Calculated properties

NaSr₂LaSe₄ (P2/m, monoclinic), biaxial ε∥ = -1%, (001) plane by PBEsol → static permittivity 13.7
H (Pa3̄, cubic), at a pressure of 1 GPa by rVV10 (remark: doubtful: two programs disagree under rVV10) → volume 7.8 Å³/atom
LaNiGe (I41md) by PBEsol → density of states within about 0.2 eV of the Fermi level 0.745 states/eV per atom, shear modulus (Hill average) 32.15 GPa, Young's modulus (Hill average) 86.90 GPa, elastic constant C11 139.8 GPa, elastic constant C12 70.33 GPa, elastic constant C13 76.76 GPa
γ-Ge3N4 (Fd-3m), +1% uniaxial strain along [001] by PET-OMAD-S (machine-learned potential) (remark: without LO-TO splitting) → top optical phonon 814 cm-1; vs lab value: unstrained Ge3N4 (Fd-3m): highest zone-centre phonon = 854 cm⁻¹ (polycrystal, Raman)
In₃Ga₂AlSb₆ (Pmm2, orthorhombic) by PBEsol → bulk modulus 45 GPa
NiCu3 (Pmmm) by r2SCAN+rVV10 → density of states within about 0.2 eV of the Fermi level 0.499 states/eV per atom, mean Fermi velocity 4.963 10⁵ m/s
Sr₂La₂Ag₂Se₃S₃ (Cm, monoclinic) by PBEsol → volume 25.5 Å³/atom
KGeP (P3m1, trigonal) by PBEsol (remark: without LO-TO splitting) → top optical phonon 349 cm-1